First-principles data

With DFT (LDA), we obtain for a two-dimensional (2D) nanosheet of α-GeS (2 layers) an electron affinity of 3.79 eV. When GeS (Pnma) is measured, the electron affinity is 4.11 eV (photoemission ionisation energy minus band gap).
Calculations on the (1 1 1) surface of c-Si (9.5 Å film, hydrogen-capped) with DFT-PBE yield an electron affinity of 3.69 eV.